DFT results

* ScZnGa (space group P-62m): BEEF-vdW calculated band gap 0.00 eV
* TiIr4Ge3 (space group I4/mmm): rev-vdW-DF2 ΔH$_f$ -0.11 eV per atom
* ReNCl (space group P4/nmm, No. 129): PBEsol+U N(E) within ~0.2 eV of E$_F$ 0.810 states/eV per atom, spin polarization near E$_F$ -1.92 %, maximum local spin moment 0.346 μ_B
* TaCoNi$_2$Al$_4$ (space group P4/mmm, No. 123): DFT (PBEsol) volume per atom 12.9 Å³/atom
* Ti$_3$Pd$_{13}$ (space group P$\bar{6}$m2, No. 187): MACE-MPA-0 (machine-learned potential) frequency of the lowest Γ-point optical mode (negative values denote imaginary frequencies) 56.66 cm⁻¹
* Gd$_2$Au$_2$In (space group P4/mbm, No. 127): HSE12s calculated band gap 0.00 eV
* PtRu (space group R$\bar{3}$m, No. 166): DFT-LDA volume per atom 13.9 Å³/atom
* In$_2$AlSb$_3$ (space group Cmmm, No. 65): r2SCAN meta-GGA volume per atom 26.8 Å³/atom
* Ti$_2$Co$_3$Ag$_2$ (space group R3m, No. 160): vdW-DF-cx (remark: doubtful: it includes the strain energy of another functional's geometry) ΔH$_f$ 0.19 eV per atom
* In$_2$AlGaSe$_4$ (space group P1, No. 1), -1.6% biaxial strain in the (010) plane: HSE06 hybrid DFT calculated band gap 0.72 eV
* RbVOBr$_4$ (space group C2, No. 5): r2SCAN+D3(BJ) (remark: doubtful) electron effective mass m* 3.25 m0
* C$_6$H$_{15}$N$_3$O$_7$ (space group P2$_1$, No. 4), at 1.5 GPa: r2SCAN+D3(BJ) (remark: doubtful: two programs disagree under rVV10) cell parameter along the c axis 12.51 Å, maximum first-shell H–neighbour separation r$_{max}$ 1.093 Å [experimental value: C6H15N3O7 (P21): a = 7.851, b = 5.441, c = 12.806 Å (X-ray diffraction, on the paper's own axes)]
* C2H6Zn (space group P21/c): DD-RSH-CAM calculated band gap 7.24 eV
* Cd$_2$HgZnS$_4$ (space group Pm, No. 6): DFT-LDA direction-averaged hole mass m$_h$ (harmonic mean) 0.225 m0
* C$_6$H$_{12}$Se$_2$ (space group P$\bar{1}$, No. 2): r2SCAN+D3(BJ) volume per atom 10.3 Å³/atom
* TiVF$_6$ (space group I4/mmm, No. 139): PBEsol+U total magnetic moment per atom 0.00 μ_B/atom
* WMn$_2$Ni (space group P4/mmm, No. 123): RPA@PBEsol (remark: doubtful: it includes the strain energy of another functional's geometry) ΔH$_f$ 0.07 eV per atom
* PoSe$_2$ (space group C2/m, No. 12): mTASK calculated direct band gap 1.271 eV
* tetragonal CaSi$_2$: HSE06 hybrid DFT N(E) within ~0.2 eV of E$_F$ 0.220 states/eV per atom
* SrB$_2$PtO$_6$ (space group R$\bar{3}$, No. 148), -3.6% biaxial strain in the (0001) plane: DFT-LDA volume per atom 10.9 Å³/atom
* Ag5Ge (space group R32): optB88-vdW volume per atom 17.9 Å³/atom
* Cd4As3P5 (space group P1): r2SCAN meta-GGA ΔH$_f$ -0.16 eV per atom
* Mo$_2$TiN (space group P6$_3$/mmc, No. 194): SevenNet-0 (machine-learned potential) modulus of rigidity (Hill average) 40.93 GPa, isotropic Young's modulus in the Voigt–Reuss–Hill (VRH) scheme 116.2 GPa, C$_{11}$ 314.0 GPa, C$_{12}$ 227.8 GPa, C$_{13}$ 185.3 GPa, C$_{33}$ 332.3 GPa
* VSi (space group P2$_1$3, No. 198): WC N(E) within ~0.2 eV of E$_F$ 0.499 states/eV per atom